| Crystal | Space group | Case | Theory | Volume [Å³ per atom] | expt. |
|---|---|---|---|---|---|
| orthorhombic Cu4Al4Se7S | Imm2, no. 44 | - | r2SCAN meta-GGA | 21.1 | - |
| phenanthrene (C14H10) | - | - | optB88-vdW | 9.1 | volume 10.09 Å³/atom (diffraction) |
| monoclinic C6H6N2OS2 | P2_1, no. 4 | at a pressure of 2 GPa | r²SCAN+D3(BJ) | 10.1 | C6H6N2OS2 (P21) at ambient pressure: volume 11.79 Å³/atom (203 K, diffraction) |
| tetragonal Y4AlSb5 | I4/m, no. 87 | - | MACE-MPA-0 (machine-learned potential) | 29.3 | - |